Calculated properties

formula  space group  method  result  experimental value
triclinic KCuI2Br6  P-1, No. 2  HSE06  calculated least direct gap 0.70 eV; calculated band gap with spin-orbit coupling 0.39 eV; calculated least direct gap with spin-orbit coupling 0.61 eV  -
tetragonal NaSbBr2F4  P4_2/m, No. 84  r²SCAN  electron mass (in the ab plane) 0.64 m_e; electron mass (along c) 2.1 m_e  -
trigonal KAgPtF6  P-31c, No. 163  r²SCAN  electrons per atom (filled shells, K 3p) 6.0; band centre from the valence band top (filled shells, K 3p) -11.04 eV; electrons per atom (filled shells, Ag 4d) 9.9; band centre from the valence band top (filled shells, Ag 4d) -0.84 eV; electrons per atom (filled shells, Pt 5d) 7.4; band centre from the valence band top (filled shells, Pt 5d) -3.42 eV  -
NaNbN2  R-3m  r²SCAN  electrons per atom (filled shells, Nb 4d) 2.8; band centre from the valence band top (filled shells, Nb 4d) -3.76 eV; electrons per atom (filled shells, N 2p) 4.2; band centre from the valence band top (filled shells, N 2p) -2.60 eV  -
monoclinic YMg9Au3  C2/m, No. 12  r²SCAN  mean Bader charge (Y) 1.40 e; mean Bader charge (Mg) 1.18 e; mean Bader charge (Au) -3.94 e  -
monoclinic Sc2S3  C2/m, No. 12  r²SCAN  r2SCAN gap without the coupling 1.31 eV  Sc2S3 (Fddd): band gap 2.53 eV (powder, diffuse reflection spectroscopy)
triclinic C12H17NO2S4  P-1, No. 2  HSE06  calculated least direct gap 4.57 eV; calculated band gap with spin-orbit coupling 4.50 eV  -
cubic Ta6PdAu  Pm-3, No. 200  r²SCAN  field gradient Vzz (Ta) 10.3 ×10²¹ V/m²; field gradient's asymmetry (Ta) 0.51; quadrupole coupling size (Ta) 791 MHz; highest NQR line (Ta) 165 MHz; field gradient Vzz (Pd) 0.00 ×10²¹ V/m²; field gradient Vzz (Au) 0.00 ×10²¹ V/m²  -
tetragonal Y2Cu4AlGe3  P-4m2, No. 115  r²SCAN  states at the Fermi level per eV per atom of its element (Y 4d) 0.48; states at the Fermi level per eV per atom of its element (Cu 3d) 0.11; states at the Fermi level per eV per atom of its element (Al 3p) 0.25; states at the Fermi level per eV per atom of its element (Ge 4s) 0.022; states at the Fermi level per eV per atom of its element (Ge 4p) 0.33  -
Pd3AgGa2  P4/mmm  r²SCAN  electrons per atom (filled shells, Ga 4p) 2.1; band centre from the Fermi level (filled shells, Ga 4p) -4.29 eV  -
monoclinic Ag2Mo3O9(SeO3)  P2_1/c, No. 14  r²SCAN  mean Bader basin volume (Ag) 18.0 Å³; mean Bader basin volume (Mo) 9.5 Å³; mean Bader basin volume (Se) 14.6 Å³; mean Bader basin volume (O) 14.4 Å³  -
cubic Ti2MoNi  Fm-3m, No. 225  r²SCAN  mean Bader basin volume (Ti) 10.1 Å³; mean Bader basin volume (Mo) 20.6 Å³; mean Bader basin volume (Ni) 16.6 Å³  -
tetragonal UNiPN  P4/nmm, No. 129  r²SCAN  states at Fermi level with spin-orbit coupling 0.83 per eV per atom  -
Tl2O  R-3m  r2SCAN+rVV10  electron mass (in the ab plane) 0.15 m_e; electron mass (along c) 0.27 m_e  -
tetragonal Y2MnPdC  P4/mmm, No. 123  r²SCAN  states at the Fermi level per eV per atom of its element (Y 4d) 0.65; states at the Fermi level per eV per atom of its element (Mn 3d) 0.43; states at the Fermi level per eV per atom of its element (Pd 4d) 0.14; states at the Fermi level per eV per atom of its element (C 2p) 0.16  -
CaLaPt  P4/mmm  r²SCAN  field gradient Vzz (Ca) -5.61 ×10²¹ V/m²; field gradient's asymmetry (Ca) 0.00; quadrupole coupling size (Ca) 5.54 MHz; highest NQR line (Ca) 1.19 MHz; field gradient Vzz (La) 7.09 ×10²¹ V/m²; field gradient's asymmetry (La) 0.00  -
tetragonal Ho4Si2O7S3  I4_1/amd, No. 141  r²SCAN  distance to the next valence band 0.03 eV  -
monoclinic Cs2Nb3O5Cl7  C2/c, No. 15  r2SCAN+rVV10  electron effective mass 16.00 electron masses  -
tetragonal TiTaZn2  P4/mmm, No. 123  r²SCAN  magnetic moment 0.2 μB per atom  -
rhombohedral SrCa2Ga2Al2  R-3m, No. 166  r²SCAN  resistivity times mean free path along worst axis 38.3 ×10⁻¹⁶ Ω m²  -
rhombohedral Ti2Pd2Sn  R-3m, No. 166  r²SCAN  shear modulus 35.7 GPa; Young's modulus 99.0 GPa; Poisson ratio 0.39; density 8.53 g/cm³; hydrostatic bulk modulus 146 GPa; universal anisotropy index 14  -
rhombohedral HfTa2Co9  R-3m, No. 166  r²SCAN  sizes of spin moments (with spin-orbit coupling, Hf) 0.31 μB; sizes of spin moments (with spin-orbit coupling, Co) 1.65 μB; net spin moment (with spin-orbit coupling) 13.22 μB per formula unit  -
tetragonal Sc2OsZn  P4/mmm, No. 123  r²SCAN  states at Fermi level with spin-orbit coupling 0.49 per eV per atom; cohesive energy with spin-orbit coupling 4.81 eV/atom  -
Cr5O2(PO4)2  P-1  HSE06  calculated least direct gap 3.71 eV  -
rhombohedral Y8C3S  R-3m, No. 166  r2SCAN+rVV10  states at the Fermi level 0.54 per eV per atom  -
orthorhombic RuPdZnGa  Pmmm, No. 47  r²SCAN  interband ε2 (0.5 eV) 14; interband ε2 (0.75 eV) 16; interband ε2 (1 eV) 17; interband ε2 (1.25 eV) 17; interband ε2 (1.5 eV) 21; interband ε2 (2 eV) 18  -
Mg5In6  C2/m  r²SCAN  formation energy -0.1 eV per atom  -
hexagonal CrMoS4  P-6m2, No. 187  r2SCAN+rVV10  mean Bader charge (Cr) 1.30 e; mean Bader charge (Mo) 1.30 e; mean Bader charge (S) -0.65 e  -
ThHBr2  R3m  r2SCAN+rVV10  magnetic moment 0.0 μB per atom  -
RbLiBeF4  P63  r²SCAN  distance to the next valence band 0.00 eV  -
orthorhombic Ba3PtS2  Immm, No. 71  r2SCAN+rVV10  elastic constant (C11) 75.1 GPa; elastic constant (C12) 16.4 GPa; elastic constant (C13) 43.1 GPa; elastic constant (C22) 101 GPa; elastic constant (C23) 16.7 GPa; elastic constant (C33) 75.9 GPa  -
trigonal CrPaZrO6  P-31c, No. 163  r2SCAN+U  site moments (Cr) 2.55 μB  -